Calculated properties

Task: estimate the GFN1-xTB (tight binding) result for Ge9Pb (Imm2, no. 44).
Answer: bulk elastic modulus 65 GPa

When CdSe (P63mc) is measured, the bulk modulus is 53 GPa.
Task: estimate the GGA-PBEsol result for wurtzite CdSe.
Answer: bulk elastic modulus 53 GPa

Q: What does PET-MAD-S 1.6 (machine-learned potential) give for ordered In0.5Ga0.5Se (P4/mmm, no. 123)?
A: The bulk elastic modulus is 54 GPa.

Q: What does PET-OMat-S (machine-learned potential) give for HfIr4Sc (F-43m, no. 216)?
A: The bulk elastic modulus is 231 GPa.

Task: estimate the EAM (force field) result for Au4Co2Fe (R-3m, no. 166).
Answer: bulk elastic modulus 169 GPa

In experiments on Ge (diamond cubic, Fd-3m), the bulk modulus is 77 GPa.
Task: estimate the CHGNet 0.3.0 (machine-learned potential) result for 4H-Ge (P63/mmc).
Answer: bulk elastic modulus 53 GPa

Q: What does SevenNet-0 (machine-learned potential) give for IrNi3Si8 (Cmmm, no. 65)?
A: The bulk elastic modulus is 147 GPa.

Q: What does vdW-DF give for LaAgLi (P-6m2)?
A: The bulk elastic modulus is 37 GPa.

Task: estimate the SevenNet-l3i5 (machine-learned potential) result for RbNbSe3 (Amm2).
Answer: bulk elastic modulus 44 GPa

Task: estimate the GFN1-xTB (tight binding) result for ordered InP0.5As0.5 (P-4m2, no. 115).
Answer: bulk elastic modulus 60 GPa

Q: What does PET-OMAD-S (machine-learned potential) give for Ag9InGaBi (P3m1)?
A: The bulk elastic modulus is 92 GPa.

Q: What does SevenNet-l3i5 (machine-learned potential) give for HfNbO4 (Pc, no. 7)?
A: The bulk elastic modulus is 186 GPa.

Task: estimate the PET-OMat-S (machine-learned potential) result for C5Ti4V (R-3m, no. 166).
Answer: bulk elastic modulus 254 GPa

Q: What does PET-OMAD-S (machine-learned potential) give for Al3CuPt (P3m1, no. 156)?
A: The bulk elastic modulus is 120 GPa.

Task: estimate the PET-OMat-S (machine-learned potential) result for NbSi6TaW (I4mm, no. 107).
Answer: bulk elastic modulus 183 GPa

Q: What does DFT-LDA give for L12 FeNi3?
A: The bulk elastic modulus is 269 GPa.